Within r2SCAN+SOC, monoclinic Sr6PN2I3 (C2/m) is found to have a valence-band spin splitting of 0.00 meV, a valence-band spin-splitting constant of 0.00 eV Å, a magnitude of the conduction-band spin splitting of 0.00 meV and a spin-splitting parameter α of the conduction band of 0.00 eV Å.
Within r2SCAN, cubic MnNiRhSn (F-43m) is found to have a theoretical density of 9.50 g/cm³.
Within r2SCAN, Ag2Mo2O7 (P-1) is found to have a bulk modulus divided by modulus of rigidity of 3.47, a longitudinal sound velocity of 3.82 km s⁻¹, a shear-wave speed cs of 1.74 km s⁻¹, an average acoustic velocity of 1.96 km s⁻¹, a θ_Debye of 247 K and a κph,min of 0.72 W/m·K.
tetragonal HfPd6Ga (P4/mmm) was studied in r2SCAN, where its mean Bader basin volume V_Bader of Hf equals 12.2 Å3, its mean Bader basin volume V_Bader of Pd equals 16.3 Å3 and its mean Bader basin volume V_Bader of Ga equals 12.4 Å3.
MgAgAs-type ErAuSn was studied in r2SCAN, where its Sn 5p orbital occupancy per atom equals 3.1 and its tin 5p band centre (filled states only, valence band top at zero) equals -2.79 eV.
Within r2SCAN+U+rVV10, monoclinic C6H12N2NiO6 (P2_1) is found to have a volume per atom of 8.3 Å^3/atom. In experiments on it, the volume is 8.67 Å³/atom (293 K, diffraction).
Within r2SCAN, trigonal TiCr3Ga2C2 (P3m1) is found to have a Vzz(Ti) of 2.15 ×10²¹ V/m², a Ti quadrupolar asymmetry parameter ηQ of 0.00, an unsigned quadrupole coupling constant (QCC) of Ti of 12.9 MHz and a position of the highest-frequency peak in the titanium NQR spectrum of 2.76 MHz.
monoclinic AgPdF4 (C2/c) was studied in r2SCAN, where its Vzz(Ag) equals 5.76 ×10²¹ V/m² and its Ag quadrupolar asymmetry parameter ηQ equals 0.65.
Within r2SCAN, monoclinic CoSbSe (P2/m) is found to have a net magnetization of 0.041 T and a spin polarization ratio at the Fermi level of -14 %.
Within r2SCAN+rVV10, CsNaSr2Cl6 (R3) is found to have an E(VB) − E(VB−1) of 0.00 eV.
Within r2SCAN, Sr4PaNp3N8 (R-3m) is found to have a ρ × λ (worst axis) of 114 ×10⁻¹⁶ Ω m² and a spin polarization P of the electric current of 100 %.
Within r2SCAN, tetragonal TiNb2Mn (I4/mmm) is found to have an orbital-resolved DOS at EF for Ti 3d (eV⁻¹ per Ti atom) of 0.66, an orbital-resolved DOS at EF for Nb 4d (eV⁻¹ per Nb atom) of 0.72 and an orbital-resolved DOS at EF for Mn 3d (eV⁻¹ per Mn atom) of 0.48.